First-principles data

1. cubic ordered Mg0.75Hg0.25S [#215], sodium substitutional on magnesium (Na_Mg), 1 out of 12: r²SCAN+D3(BJ) energy of substitution 2.81 eV
2. tetragonal CrPt4 [#87]: PBEsol+DMFT max. long-lived d moment (PM state) 3.429 μ_B, largest instantaneous d-shell moment m_inst 3.701 μ_B
3. (10-10) C14 Nb2Ni3Si surface, film 8.3 angstroms in thickness: DFT-HSE06 DOS within ~0.2 eV of EF 0.709 states/eV per atom
4. monoclinic Sr3SeTe2 [#12]: DD-PBE0 calculated widest band gap in the vicinity of the Fermi level 2.748 eV, calculated gap between the highest occupied and lowest unoccupied levels 2.748 eV
5. TiAg2Al9 [P4/mmm]: DFT (LDA) DOS within ~0.4 eV of EF 0.416 states/eV per atom
6. TaO2 [P21/c]: optB88-vdW (remark: doubtful: the gap is so narrow that the bands may be crossed or inverted) calculated bandgap 0.04 eV [lab value: TaO2 (P42/mnm): band gap = 0.3 eV (film, spectroscopic ellipsometry)]
7. V15W [Cmmm], neutral V vacancy (site 1 of 7), 32-atom cell, W-rich: DFT-PBEsol energy of formation 2.90 eV
8. Sc5CoAg4 [P4/mmm], (110) surface, 4.6 Å film: BEEF-vdW (remark: doubtful) net magnetic moment μ 0.00 μB per atom
9. monoclinic Hf2Ti6C5 [#8], neutral titanium vacancy (V_Ti) (site 3 of 4), 26 atoms/cell: DFT-r2SCAN DOS within ~0.4 eV of EF 0.538 states/eV per atom
10. In3Te4 [R-3m], W substituting for In (site 1 of 2), 1 in 12: DFT-r2SCAN DOS within ~0.4 eV of EF 0.393 states/eV per atom
11. orthorhombic FeRuAl6 [#31]: DFT-r2SCAN photon energy at which the absorption coefficient reaches 10 μm⁻¹ 1.090 eV, optical reflectivity at a wavelength of 589 nm 46.38 %, index of refraction at 589 nm 4.692, optical extinction coefficient at a wavelength of 193 nm 2.623
12. Sc3Ni2Ga [P4/mmm], (110) surface, 9.0 Å film: DFT-r2SCAN calculated bandgap 0.00 eV
13. ScBi3O6 [P21/c], neutral Sc vacancy, 40-atom cell: r²SCAN+rVV10 total spin moment ms of the cell 1 μ_B, maximum site-projected spin moment 0.195 μ_B
14. Si4C3Ge [Pm]: optB88-vdW DOS within ~0.4 eV of EF 0.099 states/eV per atom
15. monoclinic Mn2TiS4 [#12]: DFT-HSE06 (remark: doubtful: it includes the strain energy of another functional's geometry) heat of formation -0.92 eV/atom
16. rhombohedral TaV2C2 [#166], zirconium substitutional on vanadium (Zr_V), 1 out of 14: DFT-PBEsol DOS within ~0.4 eV of EF 0.519 states/eV per atom
17. (100) tetragonal LaCo2P2 surface [#129], film 6.0 angstroms in thickness: PET-OMat-S (machine-learned potential) specific surface energy 1.11 J m-2
18. ordered SnS1.5Te0.5, phosphorus substitutional on sulfur (P_S) (site 2 of 3) in a sheet, 1 out of 18: PET-OMat-S (machine-learned potential) energy of substitution 1.35 eV
19. Y3PdCu2 [P4/mmm], (110) surface, 7.3 Å film: DFT-HSE06 (remark: doubtful: it includes the strain energy of another functional's geometry) specific surface energy 1.10 J m-2
20. rhombohedral Ga3Al4N7 [#160], phosphorus substitutional on nitrogen (P_N) (site 7 of 7), with 3.57% phosphorus: DFT-r2SCAN length of lattice vector a 3.154 Å, length of lattice vector c 54.15 Å, ⟨d⟩ from the doped site to its 4 NNs 2.163 Å, volume change per atom 2.506 %
21. Ca2SnS4 [Pbam], neutral S vacancy (next to 4 Ca and 1 Sn), 28-atom cell: TM calculated widest band gap in the vicinity of the Fermi level 0.437 eV, calculated gap between the highest occupied and lowest unoccupied levels 0.437 eV [lab value: undoped Ca2SnS4 (orthorhombic): band gap = 2.32 eV]
22. BaMg2Si2 [I4/mmm], (100) surface, 6.9 Å film: DFT-r2SCAN work function 3.47 eV
23. cubic Mg6ZrO8 [#225]: DFT-HSE06 length of lattice vector a 8.573 Å
24. (10-10) hexagonal La2Cu6P3 surface [#189], film 18.5 angstroms in thickness: BEEF-vdW work function 3.15 eV
25. monoclinic K2MgGeS4 [#5]: DFT-PBEsol Hill shear modulus 10.59 GPa, Young's modulus (Voigt–Reuss–Hill average) 28.14 GPa, Hill-averaged Poisson ratio 0.328, longitudinal wave velocity of the polycrystalline aggregate 4.114 km/s, aggregate shear-wave velocity VS 2.081 km/s
26. monoclinic Cd3Hg2Se2Te3 [#8]: DFT-HSE06 calculated widest band gap in the vicinity of the Fermi level 0.692 eV, calculated gap between the highest occupied and lowest unoccupied levels 0.692 eV
27. VCu8 [I4/mmm]: DFT-PBEsol (remark: not the ground state) volume 11.7 Å³/atom
28. eulytine (bismuth orthosilicate), rhenium substitutional on silicon (Re_Si), 1 out of 6: DFT-PBEsol total spin moment ms of the cell 0.999 μ_B, maximum site-projected spin moment 0.706 μ_B
29. orthorhombic CaSn2O3 [#62]: HSE06+D3(BJ) calculated widest band gap in the vicinity of the Fermi level 1.971 eV, calculated gap between the highest occupied and lowest unoccupied levels 1.971 eV
30. monoclinic Hf2TiN2 [#12], sulfur substitutional on nitrogen (S_N) (next to 5 Hf and 1 Ti), 1 out of 12: DFT-PBEsol DOS within ~0.4 eV of EF 0.438 states/eV per atom
31. 4H-silicon carbide, sulfur substitutional on carbon (S_C) (site 1 of 2), 1 out of 16: DFT-r2SCAN length of lattice vector a 3.109 Å, length of lattice vector c 10.22 Å, ⟨d⟩ from the doped site to its 4 NNs 2.281 Å, volume change per atom 3.573 %
32. triclinic Mo2ZnO4 [#2]: DFT-HSE06 DOS within ~0.4 eV of EF 0.138 states/eV per atom